Relaxed structures from a DFT study of interstitial Ag in LiTaO3 (R3c)

They can include metastable forms and reference structures, such as a clean host or a free molecule. Learned potentials proposed many of the starting structures, and made any amorphous part.

A periodic cell (AgLi16O48Ta16, charge +5), relaxed in r2SCAN with forces of up to 0.21 eV/Å left:
81
Lattice="5.1374 -8.8982 0 -5.1374 -8.8982 0 -5.1374 -2.9661 -9.201" pbc="T T T"
Li -7.675 -16.275 -9.152
Li -5.148 -11.932 -9.166
Li -2.675 -16.293 -9.136
Ag -5.169 -8.904 -8.554
Ta -5.169 -14.83 -8.452
Ta -7.869 -10.486 -8.498
Ta -2.451 -10.452 -8.501
Ta -5.184 -5.774 -8.496
O -4.291 -19.46 -7.48
O -4.118 -16.132 -7.487
O -6.815 -15.088 -7.486
O -1.632 -15.054 -7.498
O -4.556 -13.272 -7.492
O -1.6 -11.763 -7.484
O -6.746 -11.664 -7.495
O -4.298 -10.435 -7.547
O -6.929 -8.888 -7.543
O -1.986 -8.882 -7.508
O -4.276 -7.386 -7.54
O -4.471 -4.382 -7.486
Li -5.149 -17.732 -6.91
Li -2.66 -13.359 -6.899
Li -2.553 -4.495 -6.893
Ta -0.031 -11.868 -6.163
Li -5.158 -8.894 -6.247
Ta -2.57 -16.28 -6.141
Ta -5.214 -11.867 -6.142
Ta -2.578 -7.464 -6.141
O -3.595 -17.652 -5.26
Li -5.165 -14.835 -5.252
O -3.512 -12.065 -5.258
O -3.258 -5.888 -5.266
O -3.226 -14.775 -5.209
O -6.196 -13.189 -5.221
O -1.001 -13.214 -5.199
O -0.712 -10.361 -5.195
O -0.945 -7.648 -5.211
O -3.523 -3.139 -5.197
O -5.775 -10.337 -5.137
O -3.613 -8.718 -5.136
O -6.104 -7.65 -5.131
Li -2.558 -19.235 -4.588
Li -2.664 -10.379 -4.594
Li -5.14 -5.988 -4.596
Ta -2.518 -13.316 -3.938
Ta -0.043 -8.993 -3.94
Ta -2.67 -4.402 -3.938
Ta -5.166 -8.9 -3.745
O -4.286 -13.435 -2.982
O 0.735 -7.402 -2.977
O -1.679 -5.863 -2.979
O -1.648 -14.629 -2.864
O 0.863 -13.556 -2.923
O -1.93 -11.798 -2.921
O 0.985 -10.251 -2.919
O -1.607 -9.084 -2.86
O -1.969 -2.983 -2.878
O -1.673 -18.043 -2.835
O -4.13 -10.206 -2.837
O -4.547 -7.354 -2.836
Li -2.5 -16.352 -2.38
Li -5.189 -11.752 -2.382
Li -2.674 -7.489 -2.364
Li -0.027 -11.867 -2.234
Ta -0.027 -5.934 -2.108
Ta -0.007 -14.748 -1.581
Ta -2.536 -10.456 -1.58
Ta 2.452 -10.41 -1.581
O -1.08 -16.129 -0.628
O -0.68 -13.276 -0.591
O -3.585 -11.701 -0.563
O 1.52 -11.729 -0.59
O -0.927 -10.593 -0.584
O 1.895 -8.871 -0.568
O -3.191 -8.828 -0.632
O -0.92 -7.201 -0.579
O -3.545 -6.135 -0.553
O 1.508 -6.07 -0.579
O -0.683 -4.54 -0.577
O -0.954 -1.752 -0.628
Li -5.166 -8.901 -0.321

A periodic cell (AgLi16O48Ta16, charge +5), relaxed in r2SCAN with forces of up to 0.20 eV/Å left:
81
Lattice="5.1374 -8.8982 0 -5.1374 -8.8982 0 -5.1374 -2.9661 -9.201" pbc="T T T"
Li -5.149 -11.859 -9.152
Ta -5.149 -5.932 -8.965
Ta -5.17 -14.732 -8.433
Ta -2.653 -10.451 -8.435
Ta -7.623 -10.413 -8.437
Li -5.143 -17.793 -7.663
O -4.222 -19.546 -7.481
O -4.092 -16.121 -7.487
O -1.984 -8.82 -7.493
O -6.757 -15.022 -7.392
O -1.546 -14.973 -7.429
O -4.474 -13.272 -7.438
O -6.7 -11.734 -7.435
O -1.598 -11.687 -7.404
O -4.258 -10.579 -7.435
O -7.07 -8.881 -7.403
O -4.25 -7.193 -7.427
O -4.501 -4.533 -7.43
Li -2.612 -13.307 -6.813
Li -5.162 -8.946 -6.819
Li -2.519 -4.435 -6.788
Ag -5.145 -5.932 -6.208
Ta -2.739 -16.395 -6.149
Ta -5.147 -11.867 -6.121
Ta 0 -11.683 -6.143
Ta -2.429 -7.521 -6.148
O -3.188 -14.817 -5.155
O -0.906 -13.312 -5.196
O -6.018 -7.463 -5.191
O -3.378 -5.913 -5.202
O -3.562 -17.694 -5.103
O -6.186 -13.155 -5.123
O -3.515 -12.113 -5.112
O -5.747 -10.319 -5.124
O -0.723 -10.331 -5.095
O -3.566 -8.693 -5.149
O -0.898 -7.578 -5.094
O -3.547 -3.182 -5.148
Li -7.652 -10.401 -4.555
Li -0.025 -5.868 -4.562
Li -2.627 -10.422 -4.541
Li -0.028 -14.837 -3.913
Ta -2.599 -13.395 -3.799
Ta -5.101 -8.893 -3.797
Ta -0.01 -8.899 -3.82
Ta -2.612 -4.411 -3.797
Li -5.141 -11.86 -3.096
O -1.656 -17.986 -2.903
O -4.234 -13.577 -2.864
O -1.921 -11.832 -2.898
O -4.12 -10.217 -2.869
O -1.59 -5.777 -2.901
O -1.945 -2.905 -2.864
O -1.567 -14.656 -2.784
O 0.921 -13.573 -2.785
O 0.966 -10.236 -2.837
O -1.653 -9.077 -2.836
O -4.521 -7.363 -2.791
O 0.66 -7.394 -2.833
Li -2.594 -7.38 -2.262
Li 2.598 -7.414 -2.259
Li -0.029 -11.903 -2.25
Ta 2.489 -10.353 -1.592
Ta -2.517 -10.336 -1.591
Ta -0.003 -6.01 -1.595
Ta -0.01 -14.834 -1.423
O -3.488 -11.799 -0.615
O -0.907 -10.586 -0.567
O 1.907 -8.822 -0.577
O -1.034 -7.281 -0.577
O -0.785 -4.441 -0.611
O -0.896 -1.562 -0.616
O -0.614 -13.304 -0.46
O 1.605 -11.657 -0.521
O -3.209 -8.915 -0.521
O 1.566 -6.119 -0.516
O -1.021 -16.115 -0.449
O -3.532 -6.162 -0.441
Li 0.01 -17.693 -0.007
Li -2.502 -13.423 -0.032
Li 2.455 -13.373 -0.019

A periodic cell (AgLi16O48Ta16, charge +5), relaxed in HSE06 with forces of up to 0.17 eV/Å left:
81
Lattice="5.1374 -8.8982 0 -5.1374 -8.8982 0 -5.1374 -2.9661 -9.201" pbc="T T T"
Li -0.002 -11.897 -9.064
Li -5.069 -11.841 -8.71
Ta -7.682 -10.451 -8.467
Ta -2.593 -10.401 -8.459
Ta -5.178 -5.985 -8.488
Ta -5.156 -14.864 -8.286
O -4.181 -19.586 -7.54
O -4.191 -16.228 -7.49
O -1.694 -15.11 -7.545
O -6.828 -15.026 -7.503
O -6.652 -11.739 -7.491
O -1.562 -11.714 -7.547
O -7.077 -8.899 -7.522
O -1.975 -8.855 -7.539
O -4.172 -7.285 -7.505
O -4.544 -4.46 -7.533
O -4.485 -13.344 -7.445
O -4.2 -10.656 -7.439
Li -5.176 -17.937 -7.092
Li -5.154 -8.955 -7.039
Li -2.513 -13.371 -6.933
Li -2.622 -4.417 -6.921
Ta -2.555 -16.395 -6.216
Ta -0.009 -11.946 -6.204
Ta -2.679 -7.421 -6.213
Ta -5.12 -11.868 -6.076
O -0.661 -10.364 -5.292
O -3.568 -17.689 -5.206
O -3.209 -14.862 -5.208
O -6.141 -13.212 -5.157
O -1.049 -13.225 -5.247
O -5.823 -10.361 -5.165
O -3.592 -8.771 -5.205
O -6.07 -7.655 -5.215
O -0.973 -7.602 -5.247
O -3.24 -5.928 -5.173
O -3.518 -3.246 -5.23
O -3.515 -12.099 -5.111
Li -0.028 -14.817 -4.678
Li -2.543 -10.44 -4.69
Li -2.633 -1.57 -4.679
Li -0.012 -5.952 -4.535
Ta -0.109 -8.868 -4.13
Ta -5.157 -8.906 -3.983
Ta -2.582 -13.514 -3.938
Ta -2.518 -4.463 -3.92
O -1.668 -17.983 -2.907
O -1.536 -14.715 -2.914
O -4.191 -13.663 -2.914
O 0.854 -13.477 -2.878
O -1.817 -11.894 -2.889
O -4.183 -10.27 -2.94
O 0.877 -10.309 -2.863
O -1.617 -9.196 -2.924
O 0.551 -7.503 -2.899
O -4.469 -7.406 -2.93
O -1.601 -5.77 -2.888
O -2.004 -2.919 -2.911
Li -2.51 -7.449 -2.335
Li 2.477 -7.377 -2.324
Li -0.045 -3.104 -2.33
Ag -0.016 -11.897 -1.985
Ta -2.764 -10.387 -1.67
Ta 0.036 -15.044 -1.623
Ta 2.676 -10.287 -1.645
Li -0.05 -8.871 -1.583
Ta -0.015 -5.974 -1.576
O -0.637 -13.265 -0.699
O 1.471 -11.759 -0.695
O -0.863 -10.635 -0.714
O -1.015 -16.178 -0.594
O -3.605 -11.729 -0.631
O -3.186 -8.919 -0.613
O 1.812 -8.915 -0.613
O -0.962 -7.375 -0.622
O -3.503 -6.216 -0.614
O 1.622 -6.217 -0.625
O -0.641 -4.446 -0.63
O -0.975 -1.719 -0.59
Li -2.563 -4.546 -0.071
Li 2.489 -4.501 -0.097

A periodic cell (AgLi16O48Ta16, charge +4, net moment 1 μB), relaxed in HSE06 with forces of up to 0.20 eV/Å left:
81
Lattice="5.1374 -8.8982 0 -5.1374 -8.8982 0 -5.1374 -2.9661 -9.201" pbc="T T T"
Li -0.018 -11.89 -9.096
Li -5.121 -11.868 -8.722
Ta -7.695 -10.438 -8.475
Ta -2.603 -10.413 -8.48
Ta -5.174 -5.984 -8.505
Ta -5.166 -14.852 -8.342
O -1.684 -15.095 -7.554
O -1.571 -11.724 -7.558
O -1.971 -8.871 -7.564
O -4.191 -19.57 -7.54
O -4.174 -16.201 -7.53
O -6.827 -15.057 -7.541
O -4.494 -13.344 -7.466
O -6.676 -11.73 -7.495
O -4.212 -10.661 -7.466
O -7.079 -8.891 -7.535
O -4.176 -7.295 -7.53
O -4.54 -4.458 -7.546
Li -5.169 -17.902 -7.103
Li -5.16 -8.963 -7.008
Li -2.536 -13.368 -6.922
Li -2.612 -4.448 -6.911
Ta -2.551 -16.376 -6.225
Ta -0.012 -11.941 -6.212
Ta -2.669 -7.444 -6.24
Ta -5.134 -11.887 -6.087
O -0.668 -10.373 -5.287
O -0.968 -7.61 -5.274
O -3.575 -17.679 -5.239
O -3.21 -14.851 -5.224
O -6.141 -13.229 -5.193
O -1.041 -13.223 -5.247
O -5.826 -10.373 -5.178
O -3.594 -8.779 -5.224
O -6.072 -7.659 -5.227
O -3.217 -5.934 -5.237
O -3.528 -3.247 -5.232
O -3.517 -12.104 -5.142
Li 2.497 -10.463 -4.66
Li -2.551 -10.455 -4.625
Li -0.013 -5.951 -4.562
Li -5.135 -5.921 -4.635
Ta -0.099 -8.869 -4.138
Ta -5.152 -8.929 -3.976
Ta -2.582 -13.491 -3.937
Ta -2.544 -4.492 -3.92
O 0.914 -13.647 -2.954
O -1.67 -18 -2.928
O -1.552 -14.714 -2.927
O -4.192 -13.649 -2.922
O -1.847 -11.867 -2.92
O -4.161 -10.264 -2.948
O 0.89 -10.269 -2.901
O -1.607 -9.179 -2.921
O 0.561 -7.493 -2.917
O -4.484 -7.44 -2.925
O -1.576 -5.792 -2.918
O -2.009 -2.939 -2.924
Li -2.525 -7.445 -2.34
Li 2.491 -7.391 -2.332
Li -0.028 -3.083 -2.336
Ag -0.021 -11.874 -2.058
Ta 2.661 -10.313 -1.661
Ta 0.032 -15.022 -1.639
Ta -2.729 -10.372 -1.639
Li -0.036 -8.881 -1.588
Ta -0.019 -5.97 -1.594
O -0.638 -13.253 -0.74
O 1.458 -11.738 -0.729
O -1.025 -16.181 -0.615
O -3.604 -11.724 -0.644
O -0.936 -10.53 -0.602
O -3.229 -8.892 -0.626
O 1.813 -8.918 -0.634
O -0.973 -7.366 -0.633
O -3.512 -6.203 -0.616
O 1.615 -6.215 -0.638
O -0.652 -4.444 -0.644
O -0.974 -1.719 -0.611
Li -2.587 -4.521 -0.074
Li 2.518 -4.5 -0.098

A periodic cell (AgLi16O48Ta16, charge +3, net moment 2 μB), relaxed in HSE06 with forces of up to 0.14 eV/Å left:
81
Lattice="5.1374 -8.8982 0 -5.1374 -8.8982 0 -5.1374 -2.9661 -9.201" pbc="T T T"
Li -0.008 -11.897 -9.119
Li -5.146 -11.89 -8.732
Ta -7.705 -10.434 -8.485
Ta -2.607 -10.424 -8.481
Ta -5.163 -5.982 -8.51
Ta -5.156 -14.864 -8.39
O -6.817 -15.067 -7.553
O -1.669 -15.085 -7.551
O -1.974 -8.887 -7.554
O -4.199 -19.566 -7.543
O -4.162 -16.192 -7.531
O -4.527 -13.341 -7.484
O -6.693 -11.731 -7.501
O -1.581 -11.732 -7.549
O -4.225 -10.657 -7.479
O -7.076 -8.89 -7.549
O -4.171 -7.292 -7.53
O -4.532 -4.457 -7.539
Li -5.162 -17.88 -7.105
Li -5.159 -8.956 -6.975
Li -2.569 -13.372 -6.921
Li -2.602 -4.468 -6.908
Ta -2.55 -16.359 -6.233
Ta -0.015 -11.945 -6.213
Ta -2.651 -7.449 -6.233
Ta -5.151 -11.883 -6.102
O -3.573 -17.673 -5.267
O -0.669 -10.381 -5.277
O -0.957 -7.613 -5.281
O -3.218 -14.849 -5.239
O -6.153 -13.228 -5.195
O -1.038 -13.222 -5.236
O -3.529 -12.12 -5.183
O -5.823 -10.369 -5.184
O -3.589 -8.769 -5.222
O -6.074 -7.654 -5.227
O -3.214 -5.928 -5.241
O -3.535 -3.236 -5.223
Li -2.57 -10.463 -4.61
Li 2.502 -10.44 -4.627
Li -0.016 -5.956 -4.574
Li -5.133 -5.927 -4.61
Ta -0.067 -8.886 -4.129
Ta -2.598 -13.471 -3.927
Ta -5.16 -8.914 -3.944
Ta -2.548 -4.495 -3.918
O 0.898 -13.641 -2.96
O -1.984 -11.865 -2.958
O -1.646 -18.005 -2.908
O -1.572 -14.706 -2.912
O -4.224 -13.652 -2.938
O -4.163 -10.243 -2.936
O 0.98 -10.171 -2.942
O -1.591 -9.18 -2.924
O 0.555 -7.468 -2.923
O -4.497 -7.418 -2.927
O -1.596 -5.795 -2.911
O -2.001 -2.948 -2.919
Li -2.547 -7.455 -2.343
Li 2.496 -7.416 -2.332
Li -0.021 -3.061 -2.333
Ag -0.012 -11.893 -2.143
Ta 0.002 -14.989 -1.6
Ta -2.697 -10.388 -1.642
Ta 2.639 -10.349 -1.629
Li -0.016 -8.891 -1.596
Ta -0.019 -5.971 -1.596
O -0.635 -13.333 -0.654
O -0.907 -10.569 -0.665
O -1.027 -16.207 -0.614
O -3.59 -11.728 -0.636
O 1.535 -11.721 -0.648
O -3.218 -8.895 -0.633
O 1.817 -8.909 -0.632
O -0.969 -7.371 -0.635
O -3.513 -6.204 -0.621
O 1.614 -6.209 -0.636
O -0.649 -4.444 -0.642
O -0.947 -1.712 -0.617
Li -2.587 -4.508 -0.051
Li 2.542 -4.502 -0.069

A periodic cell (AgLi16O48Ta16, charge +2, net moment 1 μB), relaxed in HSE06 with forces of up to 0.13 eV/Å left:
81
Lattice="5.1374 -8.8982 0 -5.1374 -8.8982 0 -5.1374 -2.9661 -9.201" pbc="T T T"
Li -0.017 -11.896 -9.146
Li -5.174 -11.904 -8.722
Ta -5.177 -14.845 -8.46
Ta -7.716 -10.429 -8.485
Ta -2.61 -10.438 -8.488
Ta -5.156 -5.977 -8.516
O -4.142 -16.148 -7.557
O -6.816 -15.094 -7.566
O -7.078 -8.884 -7.55
O -1.971 -8.904 -7.554
O -4.208 -19.553 -7.53
O -1.658 -15.07 -7.547
O -4.534 -13.343 -7.491
O -6.713 -11.715 -7.481
O -1.587 -11.741 -7.54
O -4.231 -10.66 -7.489
O -4.175 -7.302 -7.541
O -4.527 -4.453 -7.538
Li -5.147 -17.837 -7.118
Li -2.595 -13.374 -6.916
Li -5.166 -8.964 -6.935
Li -2.586 -4.492 -6.918
Ta -2.547 -16.345 -6.239
Ta -0.015 -11.939 -6.211
Ta -2.646 -7.46 -6.248
Ta -5.155 -11.901 -6.106
O -3.589 -17.66 -5.291
O -0.672 -10.385 -5.258
O -0.956 -7.609 -5.288
O -3.204 -5.928 -5.281
O -3.211 -14.837 -5.234
O -6.145 -13.247 -5.208
O -1.022 -13.219 -5.219
O -3.52 -12.124 -5.198
O -5.817 -10.385 -5.185
O -3.587 -8.771 -5.223
O -6.08 -7.666 -5.23
O -3.542 -3.235 -5.206
Li -2.586 -10.464 -4.576
Li 2.513 -10.427 -4.617
Li -5.118 -5.96 -4.591
Li -0.007 -5.955 -4.582
Ta -0.062 -8.874 -4.124
Ta -2.593 -13.452 -3.918
Ta -5.144 -8.936 -3.91
Ta -2.558 -4.522 -3.916
O 0.971 -13.814 -2.986
O -2.003 -11.836 -2.97
O 1.002 -10.112 -2.959
O -1.652 -18.024 -2.914
O -1.575 -14.699 -2.909
O -4.216 -13.634 -2.927
O -4.146 -10.241 -2.92
O -1.578 -9.163 -2.904
O -4.521 -7.461 -2.891
O 0.569 -7.451 -2.927
O -1.562 -5.812 -2.925
O -2.006 -2.963 -2.922
Ag 0.014 -11.89 -2.321
Li -2.576 -7.445 -2.33
Li 2.516 -7.43 -2.333
Li -0.006 -3.035 -2.332
Ta -0.015 -14.955 -1.575
Ta -2.633 -10.378 -1.581
Ta 2.622 -10.37 -1.629
Li -0.015 -8.902 -1.583
Ta -0.019 -5.969 -1.597
O 1.508 -11.714 -0.698
O -1.04 -16.225 -0.618
O -0.641 -13.35 -0.645
O -3.585 -11.726 -0.628
O -3.249 -8.869 -0.633
O 1.812 -8.916 -0.63
O -0.973 -7.361 -0.63
O -3.52 -6.194 -0.603
O 1.615 -6.209 -0.633
O -0.655 -4.44 -0.643
O -0.949 -1.716 -0.621
O -0.979 -10.487 -0.54
Li 2.557 -4.51 -0.055
Li -2.608 -4.487 -0.048

A periodic cell (AgLi16O48Ta16, charge +1), relaxed in HSE06:
81
Lattice="5.1374 -8.8982 0 -5.1374 -8.8982 0 -5.1374 -2.9661 -9.201" pbc="T T T"
Li -5.146 -11.897 -8.742
Ta -5.13 -14.857 -8.537
Ta -7.695 -10.435 -8.515
Ta -2.58 -10.442 -8.512
Ta -5.129 -5.974 -8.539
O -4.185 -19.554 -7.55
O -4.108 -16.151 -7.573
O -6.779 -15.1 -7.597
O -1.623 -15.064 -7.554
O -1.565 -11.745 -7.552
O -7.05 -8.889 -7.577
O -1.943 -8.911 -7.564
O -4.143 -7.295 -7.559
O -4.536 -13.339 -7.519
O -6.694 -11.722 -7.506
O -4.204 -10.656 -7.512
O -4.498 -4.453 -7.55
Li -5.119 -17.825 -7.11
Li -7.688 -13.413 -6.94
Li -2.6 -13.375 -6.943
Li -5.132 -8.959 -6.895
Ta -2.525 -16.34 -6.267
Ta -2.601 -7.455 -6.266
Ta 0.011 -11.945 -6.239
Ta -5.134 -11.906 -6.138
O -3.562 -17.668 -5.331
O -3.205 -14.846 -5.257
O -0.645 -10.386 -5.282
O -6.06 -7.664 -5.254
O -0.918 -7.615 -5.303
O -3.17 -5.917 -5.303
O -6.12 -13.246 -5.216
O -0.999 -13.22 -5.231
O -3.493 -12.141 -5.249
O -5.78 -10.383 -5.213
O -3.558 -8.756 -5.249
O -3.512 -3.229 -5.23
Li -2.591 -10.45 -4.603
Li -5.088 -5.985 -4.596
Li 0.014 -5.962 -4.596
Li -2.567 -1.511 -4.614
Ta -0.004 -8.885 -4.128
Ta -2.587 -13.459 -3.931
Ta -5.133 -8.924 -3.897
Ta -2.528 -4.524 -3.928
O 1.009 -13.837 -2.992
O -4.228 -13.654 -2.962
O -2.164 -11.857 -2.972
O 1.113 -10.011 -2.972
O -1.598 -18.025 -2.907
O -1.564 -14.704 -2.919
O -4.13 -10.213 -2.92
O -1.542 -9.177 -2.931
O -4.496 -7.444 -2.913
O 0.585 -7.431 -2.948
O -1.552 -5.818 -2.933
O -1.967 -2.967 -2.936
Ag 0.017 -11.901 -2.818
Li -5.114 -11.91 -2.348
Li -2.573 -7.461 -2.348
Li 2.552 -7.465 -2.338
Ta -0.003 -14.912 -1.575
Ta -2.576 -10.408 -1.608
Ta 2.604 -10.422 -1.61
Li 0.009 -8.932 -1.598
Ta 0.008 -5.973 -1.613
O -3.204 -8.88 -0.655
O -0.633 -4.444 -0.654
O -1.011 -16.225 -0.635
O -0.613 -13.38 -0.613
O -3.552 -11.724 -0.625
O 1.607 -11.699 -0.605
O -0.91 -10.518 -0.616
O 1.846 -8.904 -0.639
O -0.94 -7.373 -0.648
O -3.492 -6.199 -0.622
O 1.64 -6.197 -0.646
O -0.906 -1.716 -0.645
Li -2.543 -13.399 -0.029
Li -5.122 -8.935 -0.026
Li -2.583 -4.485 -0.037

A periodic cell (AgLi16O48Ta16, net moment 1 μB), relaxed in HSE06 with forces of up to 0.14 eV/Å left:
81
Lattice="5.1374 -8.8982 0 -5.1374 -8.8982 0 -5.1374 -2.9661 -9.201" pbc="T T T"
Li -5.161 -11.918 -8.752
Ta -5.118 -5.995 -8.567
Ta -5.135 -14.849 -8.54
Ta -7.684 -10.455 -8.545
Ta -2.585 -10.44 -8.514
O -4.191 -19.555 -7.556
O -4.113 -16.154 -7.579
O -6.776 -15.097 -7.592
O -1.633 -15.064 -7.555
O -7.068 -8.897 -7.561
O -1.935 -8.912 -7.564
O -4.133 -7.313 -7.56
O -4.528 -13.339 -7.517
O -6.694 -11.735 -7.505
O -1.576 -11.741 -7.548
O -4.209 -10.654 -7.513
O -4.53 -4.48 -7.514
Li -5.1 -17.828 -7.112
Li -2.591 -13.385 -6.931
Li -5.151 -8.96 -6.909
Li -2.567 -4.518 -6.95
Ta -2.511 -16.339 -6.297
Ta 0.032 -11.935 -6.269
Ta -2.607 -7.463 -6.267
Ta -5.138 -11.905 -6.142
O -3.554 -17.645 -5.305
O -3.206 -14.84 -5.262
O -0.646 -10.375 -5.276
O -6.042 -7.664 -5.258
O -0.924 -7.608 -5.301
O -3.174 -5.921 -5.302
O -6.118 -13.25 -5.214
O -1.003 -13.187 -5.196
O -3.501 -12.133 -5.247
O -5.781 -10.383 -5.215
O -3.547 -8.765 -5.241
O -3.497 -3.226 -5.231
Li -2.58 -10.464 -4.596
Li -7.711 -10.397 -4.621
Li -5.098 -5.968 -4.607
Li 0.027 -5.967 -4.589
Ta -0.006 -8.899 -4.15
Ta -2.567 -13.477 -3.963
Ta -5.138 -8.914 -3.9
Ta -2.532 -4.524 -3.933
O 1.005 -13.827 -2.993
O -4.243 -13.648 -2.963
O 1.113 -10.014 -2.965
O -1.601 -18.021 -2.91
O -1.558 -14.719 -2.919
O -2.205 -11.865 -2.941
O -4.141 -10.204 -2.913
O -1.553 -9.169 -2.917
O -4.489 -7.439 -2.912
O 0.574 -7.429 -2.928
O -1.565 -5.819 -2.932
O -1.968 -2.964 -2.939
Ag -0.012 -11.895 -2.831
Li -5.098 -11.916 -2.342
Li -2.566 -7.467 -2.33
Li 2.543 -7.467 -2.348
Ta -0.007 -14.91 -1.578
Ta -2.554 -10.406 -1.635
Ta 2.598 -10.426 -1.613
Li 0.007 -8.914 -1.61
Ta 0.033 -5.969 -1.645
O -0.908 -1.714 -0.65
O -1.006 -16.226 -0.631
O -0.621 -13.378 -0.613
O -3.546 -11.698 -0.59
O 1.611 -11.705 -0.607
O -0.892 -10.514 -0.611
O -3.213 -8.877 -0.649
O 1.849 -8.904 -0.638
O -0.944 -7.366 -0.626
O -3.494 -6.191 -0.627
O 1.654 -6.196 -0.646
O -0.635 -4.448 -0.65
Li -2.55 -13.388 -0.038
Li -5.105 -8.946 -0.029
Li -2.573 -4.498 -0.021

A periodic cell (AgLi16O48Ta16, charge +5), relaxed in DD-RSH-CAM with forces of up to 0.23 eV/Å left:
81
Lattice="5.1374 -8.8982 0 -5.1374 -8.8982 0 -5.1374 -2.9661 -9.201" pbc="T T T"
Li -0.005 -11.897 -9.068
Li -5.062 -11.831 -8.705
Ta -7.685 -10.457 -8.474
Ta -2.589 -10.397 -8.463
Ta -5.183 -5.981 -8.495
Ta -5.156 -14.862 -8.271
O -4.172 -19.599 -7.541
O -4.19 -16.21 -7.479
O -1.682 -15.129 -7.538
O -6.814 -15.036 -7.491
O -6.643 -11.721 -7.491
O -1.555 -11.697 -7.547
O -7.097 -8.906 -7.52
O -1.994 -8.857 -7.532
O -4.167 -7.266 -7.503
O -4.564 -4.461 -7.533
O -4.502 -13.347 -7.446
O -4.188 -10.666 -7.441
Li -5.179 -17.942 -7.103
Li -5.155 -8.955 -7.06
Li -2.507 -13.371 -6.945
Li -2.625 -4.412 -6.931
Ta -2.557 -16.4 -6.215
Ta -0.008 -11.944 -6.209
Ta -2.683 -7.417 -6.211
Ta -5.115 -11.87 -6.081
O -0.646 -10.369 -5.288
O -3.574 -17.676 -5.197
O -3.186 -14.864 -5.203
O -6.149 -13.19 -5.152
O -1.052 -13.208 -5.247
O -5.8 -10.368 -5.163
O -3.599 -8.752 -5.2
O -6.083 -7.671 -5.21
O -0.985 -7.622 -5.235
O -3.228 -5.929 -5.169
O -3.529 -3.256 -5.232
O -3.523 -12.112 -5.108
Li -0.03 -14.816 -4.697
Li -2.544 -10.443 -4.712
Li -2.63 -1.573 -4.704
Li -0.013 -5.947 -4.543
Ta -0.109 -8.877 -4.127
Ta -5.158 -8.909 -3.99
Ta -2.573 -13.51 -3.937
Ta -2.527 -4.457 -3.918
O -1.655 -17.997 -2.901
O -1.527 -14.702 -2.916
O -4.177 -13.678 -2.914
O 0.858 -13.472 -2.859
O -1.816 -11.898 -2.87
O -4.172 -10.254 -2.937
O -1.607 -9.206 -2.917
O 0.536 -7.514 -2.89
O -4.486 -7.409 -2.924
O -1.596 -5.75 -2.888
O -2.017 -2.917 -2.914
O 0.872 -10.31 -2.84
Li -2.506 -7.445 -2.346
Li 2.476 -7.375 -2.334
Li -0.046 -3.11 -2.338
Ag -0.014 -11.897 -1.972
Ta -2.758 -10.386 -1.676
Ta 2.67 -10.288 -1.652
Ta 0.032 -15.039 -1.63
Li -0.053 -8.87 -1.582
Ta -0.014 -5.976 -1.582
O -0.625 -13.253 -0.692
O 1.457 -11.755 -0.691
O -0.861 -10.654 -0.713
O -1.02 -16.151 -0.592
O -3.611 -11.71 -0.632
O -3.163 -8.93 -0.611
O 1.827 -8.918 -0.614
O -0.968 -7.36 -0.621
O -3.516 -6.227 -0.615
O 1.61 -6.227 -0.621
O -0.622 -4.453 -0.625
O -0.999 -1.739 -0.588
Li -2.555 -4.561 -0.082
Li 2.476 -4.499 -0.107

A periodic cell (AgLi16O48Ta16, charge +4, net moment 1 μB), relaxed in DD-RSH-CAM with forces of up to 0.15 eV/Å left:
81
Lattice="5.1374 -8.8982 0 -5.1374 -8.8982 0 -5.1374 -2.9661 -9.201" pbc="T T T"
Li -0.023 -11.883 -9.091
Li -5.068 -11.832 -8.701
Ta -7.685 -10.449 -8.487
Ta -2.589 -10.408 -8.488
Ta -5.181 -5.981 -8.512
Ta -5.141 -14.886 -8.321
O -1.551 -11.704 -7.558
O -1.979 -8.875 -7.552
O -4.17 -19.59 -7.538
O -4.175 -16.22 -7.494
O -6.802 -15.071 -7.536
O -1.678 -15.121 -7.549
O -4.502 -13.362 -7.459
O -6.65 -11.723 -7.512
O -4.187 -10.677 -7.469
O -7.097 -8.905 -7.521
O -4.168 -7.28 -7.536
O -4.562 -4.464 -7.542
Li -5.176 -17.94 -7.109
Li -5.154 -8.979 -7.059
Li -2.517 -13.366 -6.935
Li -2.607 -4.448 -6.911
Ta -2.674 -7.445 -6.25
Ta -2.556 -16.378 -6.218
Ta -0.004 -11.944 -6.218
Ta -5.128 -11.906 -6.092
O -0.638 -10.371 -5.286
O -0.982 -7.633 -5.258
O -3.194 -5.934 -5.256
O -3.569 -17.666 -5.208
O -3.18 -14.853 -5.21
O -6.139 -13.21 -5.193
O -1.04 -13.196 -5.237
O -5.808 -10.378 -5.193
O -3.609 -8.757 -5.22
O -6.078 -7.655 -5.219
O -3.532 -3.265 -5.235
O -3.517 -12.116 -5.142
Li -2.551 -10.459 -4.702
Li -5.116 -5.9 -4.652
Li -2.628 -1.591 -4.702
Li -0.018 -5.936 -4.561
Ta -0.101 -8.87 -4.126
Ta -5.186 -8.911 -4.009
Ta -2.568 -13.476 -3.93
Ta -2.567 -4.51 -3.912
O 0.966 -13.758 -2.97
O -4.205 -10.271 -2.961
O -1.674 -18.023 -2.931
O -1.538 -14.69 -2.92
O -4.172 -13.656 -2.917
O -1.876 -11.849 -2.893
O 0.856 -10.245 -2.858
O -1.618 -9.185 -2.918
O -4.516 -7.491 -2.884
O 0.55 -7.502 -2.899
O -1.536 -5.776 -2.931
O -2.057 -2.942 -2.92
Li -2.509 -7.433 -2.358
Li 2.494 -7.381 -2.333
Li -0.074 -3.116 -2.35
Ag -0.03 -11.845 -2.046
Ta 0.047 -15.02 -1.653
Ta -2.797 -10.369 -1.709
Ta 2.639 -10.308 -1.663
Li -0.05 -8.843 -1.578
Ta -0.008 -5.972 -1.598
O -0.612 -13.223 -0.737
O -3.624 -11.702 -0.651
O 1.425 -11.691 -0.7
O -1.03 -16.147 -0.607
O -3.201 -8.906 -0.63
O 1.833 -8.901 -0.637
O -0.972 -7.343 -0.631
O -3.515 -6.216 -0.608
O 1.611 -6.214 -0.63
O -0.637 -4.447 -0.645
O -1.006 -1.742 -0.606
O -0.982 -10.447 -0.508
Li -2.625 -13.387 -0.127
Li -2.571 -4.544 -0.092
